{"compound": "Hg4S3Se", "space_group": "No. 25", "method": "DFT-HSE06", "computed smallest direct gap [eV]": 0.192}
{"compound": "In2Hf2N", "space_group": "No. 166", "method": "DFT-r2SCAN", "density [g/cm³]": 10.70, "mean distance to the nearest neighbour [Å]": 2.487, "lattice constant a [Å]": 3.248, "lattice constant c [Å]": 30.62, "mean distance from the Hf site to its 3 nearest neighbours [Å]": 2.251}
{"compound": "MgTiTeO6", "space_group": "P312", "method": "mBEEF", "remark": "doubtful", "hole mass (harmonic mean over directions) [m_e]": 2.812}
{"compound": "PbSnSSe", "space_group": "R-3m", "system": "-3% biaxial strain in the (0001) plane, other dimensions held", "method": "DFT-HSE06", "energy relative to the unstrained cell [meV/atom]": 20.14, "mean in-plane stress, positive in tension [GPa]": -3.978}
{"compound": "SnAgPdBaGe", "space_group": "No. 44", "method": "DFT-PBEsol", "volume [Å³ per atom]": 23}
{"compound": "BaCd2Ge2", "space_group": "Fmmm", "method": "DFT-HSE06", "density of states within about 0.4 eV of the Fermi level [states/eV per atom]": 0.232, "highest zone-centre vibration of the computed cell [cm⁻¹]": 219.3}
{"compound": "bixbyite gallium oxide", "system": "at 1.5 GPa", "method": "DFT-HSE06", "computed smallest direct gap [eV]": 4.506, "expt.": "Ga2O3 (β, C2/m) at ambient pressure: smallest direct gap 4.9 eV (ARPES)"}
{"compound": "SnPt2AlSr", "space_group": "No. 119", "method": "DFT (LDA)", "density of states within about 0.2 eV of the Fermi level [states/eV per atom]": 0.461}
{"compound": "NiCo3Rh2Ti2", "space_group": "No. 69", "method": "r²SCAN+rVV10", "density of states within about 0.4 eV of the Fermi level [states/eV per atom]": 0.998, "energy of mixing from TiRhCo2 and TiRhNi2 in the P4/mmm structure [meV/atom]": 6.92}
{"compound": "cadmium sulfide", "space_group": "No. 186", "system": "at 6 GPa", "method": "DFT-HSE06", "computed smallest direct gap [eV]": 2.408, "expt.": "CdS (sphalerite, F-43m) at ambient pressure: band gap 2.42 eV (298 K)"}
{"compound": "SrPtAl2", "space_group": "R3m", "method": "RPA@r²SCAN", "energy of formation [eV per atom]": -0.8}
{"compound": "RuLaSr2O6", "space_group": "No. 2", "method": "DFT-HSE06", "remark": "not the ground state", "volume [Å³ per atom]": 15}
{"compound": "Bi2Te2O7", "space_group": "No. 12", "system": "+1% uniaxial strain along [100]", "method": "PET-MAD-S 1.6+D3(BJ) (machine-learned potential)", "energy relative to the unstrained cell [meV/atom]": 0.589, "uniaxial stress, positive in tension [GPa]": 1.165}
{"compound": "alpha-quartz silica", "method": "DFT-PBEsol", "remark": "without LO-TO splitting", "top optical phonon [cm⁻¹]": 1134, "expt.": "highest zone-centre phonon 1157 cm⁻¹ (1.5 K, infrared reflectivity fit)"}
{"compound": "CsPdH3", "space_group": "P63/mmc", "method": "DFT-r2SCAN", "lowest optical phonon at the zone centre (negative if imaginary) [cm⁻¹]": -312.9}
{"compound": "Au2MgSr", "space_group": "No. 123", "method": "DFT-PBEsol", "density of states within about 0.2 eV of the Fermi level [states/eV per atom]": 0.455, "shear modulus (Hill average) [GPa]": 24.44, "Young's modulus (Hill average) [GPa]": 64.73, "elastic constant C11 [GPa]": 76.26, "elastic constant C12 [GPa]": 49.38, "elastic constant C13 [GPa]": 48.05}
{"compound": "NbMo", "space_group": "Fd-3m", "system": "on the lattice of VMo", "method": "HSE03", "computed band gap [eV]": 0.0}
{"compound": "Ta2NbAu", "space_group": "P4/mmm", "method": "DFT (LDA)", "remark": "doubtful: it includes the strain energy of another functional's geometry", "energy of formation [eV per atom]": -0.1}
{"compound": "Sn7S2Se2Te3", "space_group": "No. 12", "method": "DFT-HSE06", "volume [Å³ per atom]": 29}
{"compound": "AgMoHf2", "space_group": "No. 225", "method": "sX-LDA", "computed band gap [eV]": 0.0}
{"compound": "RuMo2Ti2", "space_group": "No. 139", "method": "WC", "density of states within about 0.2 eV of the Fermi level [states/eV per atom]": 0.496}
{"compound": "GaAl2Zn3Ir6", "space_group": "No. 71", "system": "+3.6% shear strain between [001] and [010]", "method": "DFT (LDA)", "density of states within about 0.4 eV of the Fermi level [states/eV per atom]": 0.316}
{"compound": "BaPtCu4", "space_group": "P-6m2", "method": "DFT-PBEsol", "bulk modulus [GPa]": 104}
{"compound": "Rh3Mg3Ge", "space_group": "No. 166", "method": "DFT-r2SCAN", "computed band gap [eV]": 0.0}
{"compound": "Ge3C", "space_group": "P3m1", "method": "DFT-PBEsol", "volume [Å³ per atom]": 17}
{"compound": "SrMgCuGa", "space_group": "R3m", "method": "DFT (LDA)", "volume [Å³ per atom]": 23}
{"compound": "SnGaAgO4", "space_group": "No. 82", "method": "DFT-HSE06", "computed smallest direct gap [eV]": 2.534}
{"compound": "Al3PdSr3Ge2", "space_group": "No. 189", "system": "on the lattice of Ca3PdAl3Ge2", "method": "DFT-r2SCAN", "resistivity at 300 K [μΩ cm]": 45}
{"compound": "In2GaZr", "space_group": "No. 139", "method": "DFT-HSE06", "computed band gap [eV]": 0.0}
{"compound": "NiCo3AgNb", "space_group": "No. 160", "method": "r²SCAN+SOC", "density of states within about 0.2 eV of the Fermi level [states/eV per atom]": 0.807, "largest spin moment on one atom [μB]": 1.605, "largest orbital moment on one atom, in size [μB]": 0.065}
{"compound": "GaSeCl", "space_group": "No. 11", "method": "BEEF-vdW", "lowest optical phonon at the zone centre (negative if imaginary) [cm⁻¹]": 48.34}
{"compound": "H3OI", "space_group": "R3m", "method": "SevenNet-l3i5+D3(BJ) (machine-learned potential)", "remark": "doubtful: it relaxed to a cell whose proportions differ from the given one's by over 8%", "volume [Å³ per atom]": 17}